First-principles data

Within SevenNet-0 (machine-learned potential), Cd2Hg2SeTe3 (Pmm2) is found to have a B0 of 36 GPa.

VCr2O6 (Cmmm) was studied in DFT-r2SCAN, where its net spin moment equals 0.56 μ_B/atom.

Within HSEsol, a free-standing 2D crystal of BiSbSeTe2 (biaxially strained in plane by +4%) (remark: doubtful) is found to have an ionization potential of 5.97 eV.

CdMg3O4 (Cm) was studied in DFT-PBEsol, where its computed minimum direct band gap equals 1.504 eV.

Within revPBE, Ge2SSe (Amm2) (remark: doubtful: it includes the strain energy of another functional's geometry) is found to have a ΔEf of -0.18 eV atom⁻¹.

Within DFT-PBEsol, AgAuO (Cmme) is found to have a computed minimum direct band gap of 0.548 eV.

Within PET-OMAD-S (machine-learned potential), a free-standing 2D crystal of O2Sn (remark: without LO-TO splitting) is found to have a highest phonon wavenumber at q = 0 (without LO–TO splitting) of 516 cm^-1.

Cs2FBr (P4/mbm) was studied in HSE06@PBE, where its computed band gap Eg equals 5.26 eV.

CoMgO2 (P3m1) was studied in DFT-PBEsol (remark: not the ground state), where its ΔEf equals -1.64 eV atom⁻¹.

Within SCAN, Hf2NbO9Sr3 (P4/mmm) is found to have a mean density of states in a window of roughly ±0.4 eV centred on EF of 0.156 states/eV per atom.

AlGeNa (F-43m) was studied in DFT-r2SCAN, where its mean atomic volume equals 21.1 Å3/atom. Measurements on AlGeNa (P4/nmm) find a volume of 21.46 Å³/atom (diffraction).

CoPb4Y2Zn4 (Pmm2) ((010) plane strained biaxially by +2%) was studied in DFT-PBE, where its mean atomic volume equals 22.9 Å3/atom.